Calculated properties

[DD-PBE0] Cd2Al2SiGeO8F2 in C2: theoretical band-gap energy = 5.85 eV
[r²SCAN0] V2O5 in Pbam: theoretical band-gap energy = 3.50 eV; vs experimental value: V2O5 (orthorhombic, Pmmn): optical gap 2.2 eV (single crystal, optical absorption edge)
[r2SCAN] GaInNb₄C₂ in P-6m2, no. 187, -1.6% biaxial strain in the (0001) plane: theoretical band-gap energy = 0.00 eV
[PBEsol+DMFT] CsPdO6Cl in P312: theoretical band-gap energy = 2.49 eV
[PBEsol+D3(BJ)] In₂ZnS₂TeSe in P1, no. 1: theoretical band-gap energy = 0.95 eV
[HSE06] CsInSe in P4/nmm: theoretical band-gap energy = 1.04 eV
[HSE06] kesterite-type ZnCu₂GeS₄: theoretical band-gap energy = 2.00 eV; vs experimental value: band gap 2.11 eV (10 K, optical transmission)
[TM] Nb₄C₃P in R-3m, no. 166: theoretical band-gap energy = 0.00 eV
[HSE06] Mo₄ZrSe₁₀ in P-3m1, no. 164: theoretical band-gap energy = 0.00 eV
[WC] AlPtMnTi in F-43m, no. 216: theoretical band-gap energy = 0.21 eV
[PBEsol] Ag₂BaGeSSe₃ in P1, no. 1 (remark: doubtful: the gap is so narrow that the bands may be crossed or inverted): theoretical band-gap energy = 0.08 eV
[HSE06] Be₂Pb₃S₅ in I4/mmm, no. 139: theoretical band-gap energy = 1.08 eV
[HSE06] Sn₆Ge₇Pb₃ in Pm, no. 6, at 2 GPa: theoretical band-gap energy = 0.00 eV
[HISS] Pd₂HfSe₆ in C2/m, no. 12, +2% biaxial strain in the (010) plane, other dimensions held: theoretical band-gap energy = 0.65 eV
[mBJ] Zn₂Cd₅Se₇ in R3m, no. 160: theoretical band-gap energy = 1.96 eV
[HSE06] NbCsCl₆ in F-43m, no. 216: theoretical band-gap energy = 3.54 eV
[HSE06] MnSrBa₂O₆ in Fm-3m, no. 225: theoretical band-gap energy = 0.00 eV
[TASK] Al₈NiTa₂Ti in Pmm2, no. 25: theoretical band-gap energy = 0.00 eV
[mBJ] Sr2GeO2Te2 in C2/m: theoretical band-gap energy = 1.22 eV
[GW (G0W0 from r²SCAN)] SnAg₂Cl₆ in R-3, no. 148: theoretical band-gap energy = 4.03 eV
[HSE06] BiGaS₂ in C2/c, no. 15: theoretical band-gap energy = 0.00 eV
[PBEsol] Fe₅ZrHf₄ in P4/mmm, no. 123: theoretical band-gap energy = 0.00 eV
[HSE03] A15 CoV₃: theoretical band-gap energy = 0.00 eV
[HSE06+D3(BJ)] C27H22N2O in P-1: theoretical band-gap energy = 2.61 eV
[HSE06] TiGeO4 in I-4, +0.75% biaxial strain in the (001) plane: theoretical band-gap energy = 6.22 eV
[HSE06] GaPdW₄S₈ in F-43m, no. 216: theoretical band-gap energy = 0.00 eV
[LDA] W2ReSSe5 in Cm, -3% biaxial strain in the (001) plane: theoretical band-gap energy = 0.00 eV
[HSE06] Sn₂TiZrSe₂ in P4mm, no. 99: theoretical band-gap energy = 0.00 eV
[PBEsol] Pb2MgZnTe4 in Pmmm: theoretical band-gap energy = 0.00 eV
[r²SCAN+D3(BJ)] ZrSSe in Cm, no. 8, on the lattice of MoSSe: theoretical band-gap energy = 0.00 eV; vs experimental value: ZrSSe (P-3m1): band gap 1.46 eV (single crystal, n-type, approximate)
[rSCAN] BaMg2P2O8 in P-3, -3% biaxial strain in the (0001) plane: theoretical band-gap energy = 5.59 eV
[r2SCAN] Si in C2/m, no. 12, +3.6% biaxial strain in the (010) plane: theoretical band-gap energy = 0.84 eV; vs experimental value: unstrained Si (phase not stated): band gap 1.1 eV (indirect, bulk)